Calculated properties

[DFT-PBE] copper(I) oxide (Pn-3m, no. 224), N_{O} center, substitution level 1/8: calculated largest gap near EF = 0.477 eV, calculated electronic gap between occupied and empty levels = 0.000 eV [experimental value: undoped Cu2O (Pn-3m): band gap 2.1 eV (298 K)]
[PBE+D3(BJ)] InGaSeTe (P1, no. 1), Bi_{Te} center (site 1 of 2), substitution level 1/8: calculated largest gap near EF = 0.251 eV, calculated electronic gap between occupied and empty levels = 0.000 eV
[vdW-DF-C09] CsFeS2 (Imm2, no. 44): calculated largest gap near EF = 0.626 eV, calculated electronic gap between occupied and empty levels = 0.626 eV
[WC] NaMgF3 (Cmcm), Ga substituting for Mg, 16.7% Ga: calculated largest gap near EF = 4.354 eV, calculated electronic gap between occupied and empty levels = 0.000 eV
[WC] aluminium phosphide (Imm2, no. 44), biaxially strained by +0.8% in the (110) plane: calculated largest gap near EF = 1.439 eV, calculated electronic gap between occupied and empty levels = 1.439 eV [experimental value: unstrained AlP (phase not stated): band gap 2.5 eV (indirect, at low temperature)]
[DFT-HSE06] Cs2SnBrI5 (I4mm, no. 107), neutral V_{Sn} center, periodic cell with 36 atoms: calculated largest gap near EF = 1.160 eV, calculated electronic gap between occupied and empty levels = 1.160 eV [experimental value: Cs2SnBrI5 (alloy, Fm-3m): band gap 1.38 eV (film, optical absorption edge)]
[DFT (LDA)] W3MoO12 (P4, no. 75), F_{O} center (site 4 of 6), 8.33% F substitution: calculated largest gap near EF = 0.317 eV, calculated electronic gap between occupied and empty levels = 0.000 eV
[revPBE] HfTi2SiO8 (Pm, no. 6): calculated largest gap near EF = 1.850 eV, calculated electronic gap between occupied and empty levels = 1.850 eV
[HSE06@PBE] GeSi5N8 (I-4, no. 82), neutral Ge_{Si} center (site 1 of 2), periodic cell with 56 atoms: calculated largest gap near EF = 5.182 eV, calculated electronic gap between occupied and empty levels = 5.182 eV
[DFT-PBEsol] BeCd4Zn3Te8 (Pm, no. 6), Al_{Zn} center (site 1 of 3), substitution level 1/6: calculated largest gap near EF = 0.930 eV, calculated electronic gap between occupied and empty levels = 0.000 eV
[PBEsol0] NaCl-type lithium hydride, Co_{Li} center, substitution level 1/27: calculated largest gap near EF = 2.895 eV, calculated electronic gap between occupied and empty levels = 2.895 eV, net magnetic moment of the simulation cell (spin only) = 2 μB, maximum site-projected spin moment = 1.716 μB
[PBE+D3] MgCd3Te4 (P3m1, no. 156): calculated largest gap near EF = 0.958 eV, calculated electronic gap between occupied and empty levels = 0.958 eV
[rSCAN] In5GaP6 (P3m1, no. 156): calculated largest gap near EF = 0.714 eV, calculated electronic gap between occupied and empty levels = 0.714 eV
[DFT-PBEsol] Cs2Ni3P2I2 (Fmm2, no. 42), Cu_{Ni} center (site 2 of 2), 16.7% Cu substitution (remark: doubtful: the moment doesn't fit the electron count, so bands are partly filled on this k-mesh): calculated largest gap near EF = 0.754 eV, calculated electronic gap between occupied and empty levels = 0.000 eV
[DFT-HSE06] WMoO6 (P4mm, no. 99), neutral V_{O} center (next to 1 Mo), periodic cell with 32 atoms: calculated largest gap near EF = 1.100 eV, calculated electronic gap between occupied and empty levels = 0.000 eV
[PBE0@PBE] SnSiO4 (Cmmm): calculated largest gap near EF = 4.770 eV, calculated electronic gap between occupied and empty levels = 4.770 eV
[DFT-PBE] alpha-Si3N4 (P31c): calculated largest gap near EF = 4.629 eV, calculated electronic gap between occupied and empty levels = 4.629 eV [experimental value: optical gap 5.6 eV (powder, diffuse reflectance edge)]
[SCAN] Pb3SSeTe (P3m1, no. 156): calculated largest gap near EF = 0.506 eV, calculated electronic gap between occupied and empty levels = 0.506 eV
[AM05] Al2PAs (P3m1, no. 156), C_{P} center (site 1 of 3), substitution level 1/12: calculated largest gap near EF = 1.074 eV, calculated electronic gap between occupied and empty levels = 0.000 eV
[DFT-r2SCAN] Ga4Al2As5Sb (Pm), Bi substituting for Sb, 1 in 4: calculated largest gap near EF = 0.487 eV, calculated electronic gap between occupied and empty levels = 0.487 eV
[PBEsol+D3(BJ)] zinc-blende germanium carbide (F-43m, no. 216), Ga_{Ge} center, substitution level 1/16: calculated largest gap near EF = 1.528 eV, calculated electronic gap between occupied and empty levels = 0.000 eV
[HSE06+D3(BJ)-ATM] Ba2SrZr2SnO9 (Cmmm, no. 65), N_{O} center (site 2 of 4), substitution level 1/18: calculated largest gap near EF = 2.371 eV, calculated electronic gap between occupied and empty levels = 2.284 eV, net magnetic moment of the simulation cell (spin only) = 1 μB, maximum site-projected spin moment = 0.657 μB
[HSEsol] YSc5In2N8 (R3m, no. 160), neutral Sc_{In} center (site 2 of 2), periodic cell with 48 atoms: calculated largest gap near EF = 1.603 eV, calculated electronic gap between occupied and empty levels = 1.603 eV
[DFT-PBE] InGaAl2N4 (P-42m, no. 111): calculated largest gap near EF = 1.771 eV, calculated electronic gap between occupied and empty levels = 1.771 eV